Calculated properties

formula, space group, case, theory, remark, calculated bandgap [eV], expt.
MnP-type ZrTe, Pnma, "(010) surface, 7.5 Å film", DFT (LDA), -, 0.00, -
TiGeO4, No. 31, -, HSEsol, -, 3.25, -
Sb4SSe3Te2, No. 8, "nanosheet, 2 layers", HSE06@PBE, -, 0.56, -
PbCl2-type ytterbium dihydride(1 1 0) surface, -, 4.4 Å film, hybrid DFT (HSE06), 4f levels left out, 3.79, -
SnCu2Ag(0 1 0) surface, No. 11, 8.9 Å film, DFT (PBE), -, 0.00, -
MoWC, No. 156, -, vdW-DF, -, 0.00, -
pseudobrookite-type magnesium dititanate(0 0 1) surface, -, 15.0 Å film, DFT (PBE), -, 2.24, bulk MgTi2O5 (Cmcm): band gap 3.6 eV (298 K)
AlSc5N6(1 0 0) surface, No. 12, 13.2 Å film, DFT (r2SCAN), -, 0.50, -
orthorhombic silicon disulfide, -, -, GLLB-SC, -, 4.58, -
PbSiCS, No. 160, "nanosheet, 2 layers", PBEsol+D3, -, 0.31, -
SnFe3(1 1 0) surface, No. 225, 8.4 Å film, DFT (PBEsol), -, 0.00, -
Ge2NBr, No. 31, "nanosheet, 2 layers", PBE0@PBE, -, 2.12, -
Mo2AsP, Pmn21, "(100) surface, 8.2 Å film", DFT (r2SCAN), -, 0.00, -
rock-salt lead selenide(0 0 1) surface, No. 225, 9.4 Å film, DFT (LDA), -, 0.61, bulk PbSe (Fm-3m): band gap 0.27 eV (approximate)
ordered CdSe0.5Te0.5(11-20) surface, No. 156, 6.7 Å film, DFT (PBEsol), -, 1.71, -
Ag8SO3, No. 216, -, HSEsol, -, 1.38, -
Ga3Te2Se, -, sheet, HSE06+D3(BJ), -, 2.15, -
CaKCO3F, -, "(11-20)-oriented film, about 8 Å thick, with S for the outermost O", hybrid DFT (HSE06), -, 4.43, -
stage-1 LiC6(10-10) surface, -, 11.2 Å film, rSCAN, -, 0.00, "bulk LiC6 (P6/mmm): band gap 0 eV (a metal, no gap)"
monoclinic gallium(III) sulfide(0 1 0) surface, -, 6.6 Å film, HSE06@PBE, -, 2.98, "bulk Ga2S3 (monoclinic, Cc): band gap 3.05 eV (single crystal, 300 K, thermoreflectance)"
ordered InP0.5As0.5, No. 160, -, hybrid DFT (HSE06), -, 0.82, -
CrZrN2, No. 187, -, hybrid DFT (HSE06), -, 0.00, -
WTi, No. 65, -, r2SCAN+SOC, -, 0.00, -
rock-salt tantalum carbide(1 1 0) surface, No. 225, 7.9 Å film, DFT (PBE), -, 0.00, -
ordered Ta0.5Nb0.5N, No. 7, -, LDA (VWN), -, 0.45, -
1T-TiSe2, P-3m1, "sheet, 1 layer", PBE+rVV10L, -, 0.00, "TiSe2 (single layer, (1x1) normal phase, P-3m1): band gap 0.1 eV (monolayer, film, 300 K, ARPES)"
Al6As3SbP2, No. 8, -, HSE06@PBE, -, 1.86, -
ScInAlN3, P3m1, -, DFT (PBEsol), -, 1.61, -
CdMgCl4, C2/m, -, PBE0, -, 6.07, -
B3NP2(1 0 0) surface, No. 44, 9.0 Å film, DFT (PBEsol), -, 1.00, -
ordered FeTe0.75S1.25, No. 146, -, DFT (LDA), -, 0.00, -
wurtzite cadmium sulfide(11-20) surface, No. 186, 6.2 Å film, DFT (PBE), -, 2.11, bulk CdS (P63mc): band gap 2.58 eV (at 1.3 K)